Computed values

We ran r2SCAN+rVV10 on the barium calcium magnesium phosphide Ba<sub>2</sub>CaMg<sub>3</sub>P<sub>4</sub> [P4<sub>2</sub>/mcm] and found that its cell volume per atom is 25.4 Å3/atom. We ran r2SCAN meta-GGA on the copper beryllium oxide Cu<sub>2</sub>BeO<sub>3</sub> [P-4m2] and found that its cell volume per atom is 9.3 Å3/atom. When NaY(CO<sub>3</sub>)<sub>2</sub> [P6<sub>3</sub>/m] is calculated with r2SCAN meta-GGA, the cell volume per atom is 12.0 Å3/atom. When intermetallic ScMgAu [P-62m] is calculated with r2SCAN meta-GGA, the cell volume per atom is 20.1 Å3/atom. When OsC<sub>2</sub>O<sub>2</sub>I<sub>3</sub> [P1] is calculated with r2SCAN+D3, the cell volume per atom is 28.2 Å3/atom. When the cesium manganese fluoride CsMnF<sub>4</sub> [P4/mbm] is calculated with r2SCAN meta-GGA, the cell volume per atom is 16.9 Å3/atom. In experiments on CsMnF4 (P4/nmm), the volume is 16.66 Å³/atom (diffraction). When rutile TiO2 [P42/mnm] is calculated with r2SCAN meta-GGA, the cell volume per atom is 10.4 Å3/atom. As measured, TiO2 (P42/mnm) has a volume of 10.39 Å³/atom (300 K, diffraction). We ran r2SCAN meta-GGA on the potassium technetium copper hydride KTcCuH<sub>9</sub> [Amm2] and found that its cell volume per atom is 10.8 Å3/atom.